{"compound": "SmK₃As₂S₈", "space_group": "C2/c", "observed": "band gap = 2.2 eV (UV/vis/NIR spectroscopy)", "method": "HSE06+D3", "remark": "4f levels left out", "computed lowest direct bandgap [eV]": 2.91}
{"compound": "lithium nitride (LiN₃)", "space_group": "C2/m", "method": "revPBE", "computed lowest direct bandgap [eV]": 4.40}
{"compound": "beta-Nb₃Br₈", "observed": "optical gap = 0.37 eV (layer-dimerized low-temperature phase, single crystal, FTIR transmission spectroscopy)", "method": "BEEF-vdW", "computed lowest direct bandgap [eV]": 0.44}
{"compound": "KSbSe₂", "space_group": "P1̄", "method": "B3LYP", "computed lowest direct bandgap [eV]": 2.38}
{"compound": "cubic Ag₃PO₄", "method": "HSE06", "computed lowest direct bandgap [eV]": 1.92}
{"compound": "monoclinic Bi₂O₃", "system": "at the r²SCAN equilibrium geometry", "observed": "Bi2O3 (β, tetragonal, P-421c): band gap = 2.58 eV", "method": "r2SCAN0", "computed lowest direct bandgap [eV]": 4.57}
{"compound": "clinopyroxene MgCaSi₂O₆", "method": "optB88-vdW", "computed lowest direct bandgap [eV]": 5.20}
{"compound": "orthorhombic CaH₂", "method": "vdW-DF3-opt2", "computed lowest direct bandgap [eV]": 3.74}
{"compound": "BaCuSeF", "space_group": "P4/nmm", "observed": "band gap = 3.0 eV (optical measurement)", "method": "PBE0", "computed lowest direct bandgap [eV]": 3.30}
{"compound": "CsB₃O₅", "space_group": "P2₁2₁2₁", "observed": "optical gap = 7.42 eV (absorption edge)", "method": "rev-vdW-DF2", "computed lowest direct bandgap [eV]": 5.41}
{"compound": "SnCs₂P₂Se₆", "space_group": "P2₁/c", "system": "lattice parameters and atomic positions from r2SCAN+rVV10", "observed": "band gap = 2.06 eV (monoclinic)", "method": "CAM-B3LYP", "computed lowest direct bandgap [eV]": 5.41}
{"compound": "ZnWO4", "space_group": "P2/c", "system": "on the r2SCAN structure", "method": "G0W0 from r2SCAN", "computed lowest direct bandgap [eV]": 4.67}